DFT results

Compound & Symmetry & Case & Functional & Remark & Result & experiment \\
\hline
KNaSrCaI₆ & R3 & - & PBEsol & - & electron effective mass m* 0.30 m_0 & - \\
alpha-krypton difluoride & - & external pressure of 1.5 GPa & HSE06+D3 & - & theoretical band gap Eg 5.3 eV & - \\
MnFe5Pd2 & I4/mmm & - & PET-OMat-S (machine-learned potential) & - & compression modulus 87 GPa & - \\
SnF4 & C2/c & at 1 GPa & rVV10 & - & electron effective mass m* 0.47 m_0 & - \\
La3Al4Ge2 & C2/m & - & r²SCAN & - & E_f -0.7 eV atom⁻¹ & - \\
CrMnSb₂O₈ & Cmmm & - & PBEsol & - & density of electronic states g(E) within roughly 0.4 eV on either side of the Fermi level 0.248 states/eV per atom; spin polarization near EF 58.51 %; largest atomic spin magnetic moment 3.044 Bohr magnetons & - \\
Li3AsSSe3 & Cm & - & HSE06 & - & theoretical band gap Eg 2.5 eV & - \\
Sc4RhCo3 & P4/mmm & - & PBEsol+SOC & doubtful: the average over energy may be far from the value at the Fermi level itself, and can even change the other way & density of electronic states g(E) within roughly 0.2 eV on either side of the Fermi level 0.475 states/eV per atom & - \\
SrAl2PtO6 & R-3 & - & PBEsol & doubtful & electron effective mass m* 2.03 m_0 & - \\
MoCu₁₂ & Im3̄ & - & LDA & - & density of electronic states g(E) within roughly 0.4 eV on either side of the Fermi level 0.550 states/eV per atom & - \\
Co₂PdSi₂ & P4/mbm & (100) in-plane biaxial strain of +1.2% & PBEsol & - & density of electronic states g(E) within roughly 0.2 eV on either side of the Fermi level 0.558 states/eV per atom; E_strain 3.867 meV atom⁻¹; average in-plane normal stress (+ tensile, − compressive) 4.407 GPa & - \\
MgMoIr₂ & P4/mmm & - & PBEsol & - & compression modulus 207 GPa & - \\
Y2GaAlN4 & C2/m & +0.5% uniaxial strain along [010] & HSE06 & - & theoretical band gap Eg 2.2 eV & - \\
Nb4Mn4Ni4Zn3Ga & P-43m & - & HISS & - & atomic volume 13 A^3/atom & - \\
C₁₀H₈As₃O₆V & C2 & - & rVV10 & - & atomic volume 13 A^3/atom & - \\
FeCoPtPd & Pmmm & - & PBEsol+SOC & - & density of electronic states g(E) within roughly 0.2 eV on either side of the Fermi level 0.747 states/eV per atom; largest atomic spin magnetic moment 2.970 Bohr magnetons; highest atom-resolved orbital moment mL in absolute value 0.091 Bohr magnetons & - \\
CuBS₂ & I4̄2d & shear strain of +3.38% between the [110] and [001] directions & PBEsol & - & E_strain 4.201 meV atom⁻¹; shear stress 2.896 GPa & - \\
Sn₄C₃O & Cmmm & - & PBEsol & - & density of electronic states g(E) within roughly 0.2 eV on either side of the Fermi level 0.193 states/eV per atom; G_VRH 84.35 GPa; Young's modulus (Voigt–Reuss–Hill average) 211.8 GPa; Voigt-Reuss-Hill Poisson ratio ν_VRH 0.255; longitudinal sound velocity vl (polycrystalline) 5.695 km/s; isotropic aggregate VS 3.264 km/s & - \\
Mn₂FeAs & F4̄3m & - & HSE06 & doubtful & theoretical band gap Eg 0.0 eV & - \\
Sc₃ZrPt₂ & P4/mmm & - & HSE06 & - & atomic volume 20 A^3/atom & - \\
Mg₂YPO₆ & R3 & - & rSCAN & - & atomic volume 10 A^3/atom & - \\
Mg₂HfIn & P4/mmm & - & HSEsol & - & lowest ω_opt(Γ) (< 0 if imaginary) 119.7 1/cm & - \\
FeCoIn & I4mm & - & r²SCAN & without LO-TO splitting & top zone-centre optical mode 267 1/cm & - \\
Pt₄Fe₄Ga & I4/mmm & - & HSEsol & - & theoretical band gap Eg 0.0 eV & - \\
B2 TiPt & Pm-3m & - & LDA & - & atomic volume 15 A^3/atom & volume = 16.26 Å³/atom (diffraction) \\
C₅FeO₅ & C2/c & external pressure of 1.5 GPa & r²SCAN+D3(BJ) & doubtful & distance from oxygen to the closest atom in its first coordination shell 1.139 Å; relative volume change -9.607 % & - \\
C₁₂H₁₀Cl₂CdN₂O₄ & P1̄ & - & r²SCAN+D3(BJ) & - & theoretical band gap Eg 2.8 eV & - \\
C₁₂H₁₄N₄O₆Zn & P1̄ & - & HSE06+D3(BJ) & - & atomic volume 10 A^3/atom & volume = 10.34 Å³/atom (273 K, diffraction) \\
HfZrTi2As2 & Cmcm & - & vdW-DF-cx & - & density of electronic states g(E) within roughly 0.4 eV on either side of the Fermi level 0.598 states/eV per atom & - \\
Ru₃Ir₂Co₅ & P3m1 & - & v2-sregTM & - & density of electronic states g(E) within roughly 0.2 eV on either side of the Fermi level 1.008 states/eV per atom; spin polarization near EF -10.85 %; largest atomic spin magnetic moment 1.801 Bohr magnetons & - \\
GeSb₄Se₇ & P3̄m1 & external pressure of 4 GPa & r²SCAN+rVV10 & - & atomic volume 24 A^3/atom & - \\
hafnium monoxide (HfO) & P6̄2m & uniaxially strained by -3% along [112̄0] & MACE-MPA-0 (machine-learned potential) & - & atomic volume 13 A^3/atom & - \\